Simulation summary

[r²SCAN] BeO [P4_2/mnm], 10 GPa: calculated smallest direct gap = 8.501 eV [experiment: BeO (P63mc) at ambient pressure: band gap = 10.59 eV (ground-state structure, not zinc-blende)]
[LDA] GaClBr2 [P1], keeping the InClBr2 lattice: calculated smallest direct gap = 2.149 eV
[GW (G₀W₀@PBEsol)] hexagonal Li3P, 6 GPa: calculated smallest direct gap = 2.876 eV
[RS-DDH] AuKCsSb [P2_1/m], 2 GPa: calculated smallest direct gap = 1.546 eV
[GW (G₀W₀@r2SCAN)] CdSiO3 [Ibam], keeping the ZnSiO3 lattice: calculated smallest direct gap = 4.772 eV [experiment: unstrained CdSiO3 (P21/c): band gap = 5.1 eV (powder, 10 K, synchrotron UV-VUV luminescence excitation edge)]
[HISS+SOC] RbC2O2 [C2/m], keeping the CsC2O2 lattice: calculated smallest direct gap = 4.805 eV
[DD-r2SCANH] YO2 [C2/m]: calculated smallest direct gap = 7.069 eV
[M06-SX] Ag3AsO4 [P-43n], +2% isotropic strain within the (001) plane: calculated smallest direct gap = 1.669 eV [experiment: Ag3AsO4 (P-43n): optical gap = 1.55 eV (from a Tauc plot for direct transitions, at an unstated temperature, by diffuse reflectance, on a powder)]
[AK13] ordered MgS0.2Se0.8 [Immm], +3.6% strain applied along the [010] axis: calculated smallest direct gap = 3.588 eV
[HSE06] LaRb3Br6 [R-3]: calculated smallest direct gap = 5.760 eV
[DSH] ordered In0.25Al0.75P [Amm2], 6 GPa: calculated smallest direct gap = 2.159 eV
[optB88-vdW] TlLi2SbBr6 [R-3]: calculated smallest direct gap = 2.414 eV
[LDA] ordered CdS0.75Te0.25 [Cm], -0.5% strain applied along the [100] axis: calculated smallest direct gap = 0.263 eV
[LDA] SnB2O3Cl2 [P31m]: calculated smallest direct gap = 3.267 eV
[PBEsol] AgBaF3 [Pm-3m] (remark: doubtful: the gap is so narrow that the bands may be crossed or inverted): calculated smallest direct gap = 1.923 eV
[r2SCAN+D3(BJ)] SnCa3Se4 [P4/mmm], 2 GPa: calculated smallest direct gap = 0.411 eV
[r²SCAN] monoclinic Cu2GeS3, +1.5% isotropic strain within the (001) plane: calculated smallest direct gap = 0.347 eV [experiment: unstrained Cu2GeS3 (Cc): band gap = 1.65 eV (powder, 295 K, quantum-efficiency edge)]
[PBEsol] ordered Mg0.8Zn0.2O [Immm]: calculated smallest direct gap = 3.499 eV
[HSE06] CdLiRbO2 [C2/m]: calculated smallest direct gap = 2.687 eV
[HSE06] Cd2MgS3 [I-4m2], +0.5% strain applied along the [001] axis: calculated smallest direct gap = 2.760 eV
[mTASK] In2CaO4 [Cmcm], +0.5% isotropic strain within the (100) plane: calculated smallest direct gap = 3.353 eV [experiment: unstrained In2CaO4 (Pnma): band gap = 3.2 eV (powder, approximate, RuO2-loaded photocatalyst)]
[HSE06] Hg2Pb4Se2TeS3 [C2]: calculated smallest direct gap = 1.198 eV
[r²SCAN] LiNaCs2S2 [P-4m2]: calculated smallest direct gap = 3.080 eV
[r²SCAN] Zn3CdBe2Te6 [P3m1], under +3% shear between [1-100] and [11-20]: calculated smallest direct gap = 1.733 eV